Calculated properties

Y2Mg3P4 [P3m1] | r2SCAN+rVV10 | total magnetic moment per atom 0.00 μ_B/atom
Al2ZnNaN3 [#194] | r2SCAN | calculated minimum direct band gap 0.45 eV
Ga4FeNaO8 [#6] | r2SCAN+U | atomic volume 10.7 A^3/atom
Hf25Zr6FeC32 [Pm-3m] | PBEsol | largest local moment 1.95 μB | magnetization 0.00 T | absolute value of the spin polarization at EF 0.00 % | energy of the lowest non-ferromagnetic order relative to the ferromagnetic state -28 meV per magnetic atom
Hf2Mn3Al [P63/mmc] | PBEsol | shear modulus 83 GPa | Young modulus 218 GPa
W2B (ditungsten boride) [#140] | r2SCAN | atomic volume 12.3 A^3/atom; vs experiment: volume 12.26 Å³/atom (diffraction)
Co2Y2O7 [#227] | r2SCAN+U | bulk modulus B 200 GPa
SrTaCu2As3 [P2221] | r2SCAN | mass per unit volume 6.90 g cm⁻³ | energy relative to competing phases 76 meV atom⁻¹ | atomization energy per atom 4.29 eV atom⁻¹ | electronic DOS g(EF) 0.08 per eV per atom
Ca3LaNi2Co2N4 [P-4], (101) surface | r2SCAN | surface energy 1.50 J/m^2
Cr5MnN3 [#8] | r2SCAN | atomic volume 10.5 A^3/atom
W4Sb2Se11 [R3] | optB86b-vdW | total magnetic moment per atom 0.00 μ_B/atom
BaYO4B [#38] | r2SCAN | total magnetic moment per atom 0.00 μ_B/atom
CuTiTaO5 [P21] | r2SCAN | bulk modulus B 76 GPa
BiUO4 [R-3m], (01-12) surface | r2SCAN | ionization potential 4.76 eV
(010) Fe3Mn2 surface [#67] | r2SCAN | surface energy 1.92 J/m^2
VFeF5 [#136] | r2SCAN+U | largest altermagnetic band splitting 0.05 eV | mean altermagnetic spin-splitting energy ⟨ΔE⟩ 0.012 eV | stabilization energy of the best altermagnetic state over the best non-altermagnetic state 0.5 meV per magnetic atom
Li2Al3AsS4 [I-4m2] | r2SCAN | bulk modulus B 55 GPa
B3PS2 [#160] | r2SCAN+rVV10 | mass per unit volume 2.71 g cm⁻³ | energy relative to competing phases 48 meV atom⁻¹ | atomization energy per atom 5.21 eV atom⁻¹
Al2CuB2 [#127], isolated Be solute atom | PBEsol | E_sol(Be_Cu) -0.14 eV | heat of solution of beryllium on the copper sublattice at the solubility limit -0.01 eV | ΔV per Be-for-Cu substitution -2.7 Å3
(101) WNbAlMgN4 surface [#51] | r2SCAN (remark: may be polar) | surface energy 2.95 J/m^2
Mn8La2Ca5O24 [#6] | r2SCAN+U | atomic volume 10.7 A^3/atom
Ta2FeMnBa4O12 [#131] | r2SCAN | calculated band gap 0.27 eV
Nb2Cu2B [Pm] | r2SCAN | formation energy per atom -0.29 eV atom⁻¹
(013) FeHfP surface [#62], spin polarization neglected | PBEsol | surface energy 2.50 J/m^2
ScPdZnF7 [#20] | r2SCAN | largest local moment 1.39 μB | magnetization 0.00 T | energy of the lowest non-ferromagnetic order relative to the ferromagnetic state -24 meV per magnetic atom
SrIn2SnN4 [P3121] | r2SCAN | total magnetic moment per atom 0.00 μ_B/atom
Rh3F4 [#2] | r2SCAN | mass per unit volume 7.47 g cm⁻³ | energy relative to competing phases 98 meV atom⁻¹ | atomization energy per atom 4.12 eV atom⁻¹ | electronic DOS g(EF) 0.36 per eV per atom
Al2Ru3Fe [#164] | r2SCAN | formation energy per atom -0.50 eV atom⁻¹
LiBe3O7BC [#1] | r2SCAN | formation energy per atom -2.42 eV atom⁻¹
Mo2C (dimolybdenum carbide) [#162] | r2SCAN | total magnetic moment per atom 0.00 μ_B/atom
Bi2CoMnO6 [R3] | r2SCAN+U, at 0 K, by one route | spontaneous electric polarisation (Ps) 82.3 μC/cm2
In3P2 [Pm] | r2SCAN+rVV10 | total magnetic moment per atom 0.00 μ_B/atom